Computed values

MgCdTe2 (space group P-4m2) | HSEsol | optical permittivity ε_opt: 6.00 | lowest zone-center optical phonon frequency: 46 1/cm | maximum zone-center phonon frequency with LO-TO splitting: 284 1/cm
Sc4SbSeBr4 (space group P2/m) | r2SCAN meta-GGA | ratio of the second-largest to the largest principal plasma energy: 0.83 | solar-weighted absorptance of a planar surface: 65 % | visible light transmittance of a film 200 nm thick: 9 % | localized surface plasmon resonance quality factor −ε_1/ε_2 at 555 nm: 0.00 | R at 555 nm: 7 % | reflectance contrast between polarisations at 555 nm: 5 points
TiVAlN (space group P63mc) | r2SCAN meta-GGA | cell volume per atom: 12.3 Å³ per atom
InSiS3 (space group P-31m) | r²SCAN+rVV10 | magnetic moment per atom: 0.00 μ_B/atom
W2N (space group P63/mmc), (10-10) surface | r2SCAN meta-GGA | vacuum work function: 4.88 eV
WNiB2 (space group Pnma) | r2SCAN meta-GGA | enthalpy of formation: -0.34 eV/atom
Ga8Ge(001) slab (space group Fmmm) | r2SCAN meta-GGA | E_surf: 0.51 J m-2
LiGaGe2N4 (space group Pmn21), temperature: 300 | Boltzmann equation in PET-MAD, on a structure that the potential relaxed and DFT didn't | relative coherence contribution to the lattice thermal conductivity at 300 K (BTE, machine-learned potential): 0.22 % | 4ph share of the total scattering rate of heat-carrying phonons at 300 K (phonon BTE with an ML potential): 1.7 % | phonon MFP at 50% of cumulative κ_L at 300 K from the Boltzmann transport equation with an MLIP: 255.0 nm | a-axis lattice thermal conductivity at 300 K (BTE, machine-learned potential): 68.27 W/m·K | MLIP-based phonon thermal conductivity in the b direction at 300 K from Boltzmann transport theory: 52.13 W/m·K | κ_L along c at 300 K (MLIP-BTE): 68.86 W/m·K
LaErSc2O6 (space group Pmc21), temperature: 300 | HSE06 hybrid DFT | HSE06 BTE lattice thermal conductivity κ_L in the best-conducting direction at 300 K: 2.38 W/m·K | HSE06-BTE average κ_lat at 300 K with no isotope scattering: 2.25 W/m·K | four-phonon scattering fraction for heat-carrying phonons at 300 K (BTE, HSE06): 21.0 % | phonon mean free path at which the normalized cumulative κ_L reaches 0.5 (BTE with HSE06, T = 300 K): 29.7 nm | κ_ph(300 K) along a from HSE06 Boltzmann transport calculations: 1.98 W/m·K | BTE-calculated LTC along the b axis at 300 K using HSE06: 2.37 W/m·K
BVO (space group Cm) | r2SCAN meta-GGA | magnetic moment per atom: 0.00 μ_B/atom
Ba5Pd4S2 (space group Immm) | DFT (PBEsol) | bulk elastic modulus: 41 GPa
HgBe3Te4 (space group I-42m), (102) surface | r²SCAN+rVV10 | E_surf: 0.44 J m-2
BiAsO3 (space group Cc) | r²SCAN+D4 | formation energy with respect to competing phases: 19 meV atom⁻¹
Cs4ZnBeSn2Te8 (space group Cc), temperature: 300 | Boltzmann equation in r²SCAN+rVV10 | average κ_L at 300 K (BTE, r2SCAN): 0.31 W/m·K | smallest principal value of the lattice thermal conductivity tensor at 300 K from the Boltzmann transport equation with r²SCAN: 0.19 W/m·K | r2SCAN Boltzmann-transport lattice thermal conductivity anisotropy (highest/lowest direction) at 300 K: 1.99 | mode-averaged phonon linewidth normalized by frequency at 300 K in r2SCAN with van der Waals corrections: 4.7 % | wave-like tunneling fraction of the lattice thermal conductivity at 300 K from r2SCAN with van der Waals corrections: 40 %
SnSiTe2 (space group Cm) | r²SCAN+rVV10 | enthalpy of formation: 0.00 eV/atom
InAl2BiSb2 (space group P-4m2) | HSE06 hybrid DFT | computed lowest direct bandgap: 0.90 eV
cinnabar mercury telluride | HSE06 hybrid DFT | computed lowest direct bandgap: 1.20 eV; vs experimental value: HgTe (F-43m): band gap = 0 eV (a semimetal, at an unstated temperature)
Tl2Ti2O7 (space group Fd-3m) | r2SCAN meta-GGA | computed band gap: 0.00 eV
Sr4TiTa3O12 (space group Cmmm) | r²SCAN, from the optical spectrum | free-carrier plasma energy: 4.25 eV
Ni2GaGe (space group Pmm2), spin-orbit: if heavy | r2SCAN meta-GGA | 300 K resistivity of 8-nm-wide square nanowires from r2SCAN, corrected for spin-orbit interaction where applicable: 10.3 μΩ-cm
Bi3TaO7 (space group C2221) | DD-r²SCANH with spin-orbit coupling | computed band gap: 3.35 eV
Ti5Ge2N8 (space group R-3m) | r2SCAN meta-GGA | photon-energy span of the hyperbolic band: 0.13 eV | C* value in CIELAB colour space: 8 | lightness L*: 63 | red–green coordinate a*: 3 | b*: 8 | minimum plasma frequency over polarization directions: 0.20 eV
Cd2AsI (space group Pbam) | HSE06+D3 | enthalpy of formation: -0.29 eV/atom
Be2B2O5 (space group Cm) | DD-r²SCANH | computed band gap: 10.66 eV